Computed values

Al2PAs [P3m1], (11-20) surface, 7.9 Å film; HSE06@PBE; theoretical band gap: 2.52 eV
rock-salt caesium chloride [Fm-3m, No. 225], (001) surface, 14.2 Å film; HSE06; theoretical band gap: 5.76 eV [measured: bulk CsCl (Pm-3m): band gap = 8.1 eV]
NaCl-type terbium monoselenide; LDA; theoretical band gap: 0.00 eV
Hf3VN4 [Cmmm, No. 65]; PBEsol; theoretical band gap: 0.00 eV
moganite (SiO2) [C2/c], (001) surface, 3.4 Å film; TPSS; theoretical band gap: 5.14 eV [measured: bulk SiO2 (amorphous, fused silica): band gap = 9.0 eV (298 K)]
BNT (NaBiTi2O6) [C2/m, No. 12]; revPBE; theoretical band gap: 2.87 eV [measured: Na0.5Bi0.5TiO3 (alloy, R3c): optical gap = 3.03 eV (ceramic, direct-gap Tauc plot, UV-visible Tauc plot)]
InVC2 [R3m, No. 160], (11-20) surface, 6.8 Å film; HSEsol; theoretical band gap: 0.89 eV
cadmoselite (cadmium(II) selenide); BLYP+D3(BJ); theoretical band gap: 0.70 eV [measured: band gap = 1.73 eV (wurtzite, at Γ)]
FeNiB2 [Amm2, No. 38], (010) surface, 7.1 Å film; PBEsol; theoretical band gap: 0.00 eV
Pt4Se7Te [Cm, No. 8], 2D sheet, 2 layers; PBE+D3(BJ); theoretical band gap: 0.00 eV
ZnTiAs2S8 [C2, No. 5], 2D sheet, 2 layers; HSE06; theoretical band gap: 1.28 eV
Pt2Pd3, slab model of the (100) surface, about 8 Å thick ({211} on the underlying cubic axes), with Ru for the outermost Pd; PBEsol; theoretical band gap: 0.00 eV
Mg2Zn2S3Se [P3m1, No. 156], (11-20) surface, 5.9 Å film; PBE0@PBE; theoretical band gap: 4.48 eV
In2PAs, slab model of the (11-20) surface, about 10 Å thick ({110} on the underlying cubic axes), with Ga for the outermost In; PBEsol; theoretical band gap: 0.00 eV
LiBeBO3 [P-1, No. 2]; HSE06@PBE; theoretical band gap: 8.11 eV
diantimony tritelluride (Sb2Te3) [Pnma, No. 62], 2D sheet, 2 layers; HSE06@PBE; theoretical band gap: 0.84 eV [measured: Sb2Te3 (phase not stated): band gap = 0.3 eV (approximate value, p-type)]
Al3PN2 [Cmc21, No. 36], (110) surface, 15.1 Å film; rSCAN; theoretical band gap: 2.82 eV
PbBi [Fm-3m, No. 225], (001) surface, 12.8 Å film; WC; theoretical band gap: 0.00 eV
HfWN2O2 [C2/m, No. 12]; HSE06@PBE; theoretical band gap: 2.38 eV
LiAgSnAs2 [P-4m2, No. 115]; LDA; theoretical band gap: 0.00 eV
hexagonal Li3P [P63/mmc], (10-10) surface, 3.6 Å film; HSE06; theoretical band gap: 1.48 eV
Li2PdH4 [I4/mmm, No. 139], (101) surface, 3.7 Å film; PBE; theoretical band gap: 2.51 eV
Cs2TeCl6 [Fm-3m], (111) surface, 5.8 Å film; HSE06@PBE; theoretical band gap: 3.38 eV [measured: bulk Cs2TeCl6 (Fm-3m): optical gap = 3.15 eV (powder, 300 K, UV-vis absorption)]
ditantalum pentoxide (Ta2O5) [Cmmm, No. 65], (010) surface, 6.6 Å film; PBE; theoretical band gap: 1.96 eV [measured: bulk Ta2O5 (phase not stated): band gap = 4.0 eV (approximate)]
Cs2PdHgI6 [I4/mmm, No. 139]; HSE06; theoretical band gap: 1.68 eV
CsNiCl3-type cesium cadmium tribromide, (10-10) surface, 6.6 Å film; PBE0@PBE; theoretical band gap: 5.11 eV [measured: bulk CsCdBr3 (P63/mmc): optical gap = 4.1 eV (experimental value quoted from earlier work)]
M'-type yttrium orthotantalate, (010) surface, 11.1 Å film; PBE0@PBE; theoretical band gap: 6.77 eV [measured: bulk YTaO4 (P2/c): band gap = 5.1 eV (powder, absorption edge and luminescence excitation)]
Cd3Mg2ZnS4Se2 [P3m1, No. 156]; LDA; theoretical band gap: 1.35 eV
Ge3C [R3m, No. 160], (11-20) surface, 3.7 Å film; PBE; theoretical band gap: 0.50 eV
θ-aluminum(III) oxide; PBEsol; theoretical band gap: 4.29 eV [measured: band gap = 7.4 eV (θ)]
carborundum (SiC) [R3m, No. 160]; r2SCAN; theoretical band gap: 0.77 eV [measured: SiC (6H, P63mc): band gap = 3.02 eV (298 K)]
zirconium titanate (ZrTiO4) [P21, No. 4]; r2SCAN; theoretical band gap: 2.96 eV [measured: ZrTiO4 (alloy, Pbcn): band gap = 3.65 eV (diffuse reflectance at room temperature)]